Calculated properties

When NiAs-type IrSn (P63/mmc) ((11-20) biaxial strain, ε = +0.5%) is calculated with SOGGA (remark: without LO-TO splitting), the highest optical phonon frequency at Γ is 181 cm-1.

We ran r2SCAN+rVV10 on PbCu2O3 (Cmmm) and found that its near-Fermi-level density of states (DOS, window half-width ≈ 0.2 eV) is 0.322 states/eV per atom.

When In2AlGaTe2Se2 (P1) is calculated with MS0 (remark: doubtful: it includes the strain energy of another functional's geometry), the alloy formation enthalpy from the Cm parent compounds In2AlGaSe4 and In2AlGaTe4 is 3.611 meV/atom.

We ran PBEsol on CaAuO2 (C2/m) (using the SrAuO2 cell parameters) (remark: without LO-TO splitting) and found that its highest optical phonon frequency at Γ is 555 cm-1.

When Mn2AlB2 MAB phase (Cmmm) (-2% uniaxial strain along [100]) is calculated with LDA, the near-Fermi-level density of states (DOS, window half-width ≈ 0.2 eV) is 0.641 states/eV per atom, the spin polarisation near the Fermi level is 19.93 % and the largest atomic spin magnetic moment is 0.348 Bohr magnetons. When unstrained Mn2AlB2 (Cmmm) is measured, the ordered moment is 0.71 μB (for Mn, 1.6 K, neutron powder diffraction).

We ran r2SCAN on Ti2NiPd5 (I4/mmm) and found that its volume per atom is 14.2 Å³/atom.

We ran PBEsol on NbTi3C2N2 (I4/mmm) and found that its softest optical mode frequency at q = 0 (negative if unstable) is 180.2 cm-1, its phonon contribution to the basal-plane electrical resistivity at 300 K is 17.93 uOhm cm, its phonon-limited resistivity along the c axis at 300 K is 25.52 uOhm cm, its electron-phonon coupling parameter is 0.607 and its electronic mean free path at T = 300 K is 4.774 nm.

When lithium gallium telluride (P3m1) is calculated with r2SCAN+rVV10, the formation energy per atom is -0.32 eV/atom.

We ran PBEsol on K2CdSnS4 (I-42m) (+1% biaxial strain in the (110) plane) (remark: without LO-TO splitting) and found that its highest optical phonon frequency at Γ is 344 cm-1.

We ran HISS+SOC on BaCaMg2 (C2/m) and found that its volume per atom is 37.2 Å³/atom.

When wurtzite AlN (P63mc) (+1% uniaxial strain along [0001]) is calculated with PBEsol (remark: without LO-TO splitting), the highest optical phonon frequency at Γ is 705 cm-1. As measured, AlN (F-43m) has a highest zone-centre phonon of 646 cm⁻¹ (film, infrared spectroscopic ellipsometry).

When SrVF6 (R-3m) (+2% biaxial strain in the (11-20) plane) is calculated with HSE06, the unit-cell parameter a is 7.258 Å, the lattice parameter c is 7.061 Å, the density ρ is 4.009 g/cm³, the average nearest-neighbor distance ⟨d_NN⟩ is 1.926 Å, the smallest first-neighbour distance of fluorine is 1.798 Å and the longest F–neighbour distance in the first coordination sphere is 1.854 Å.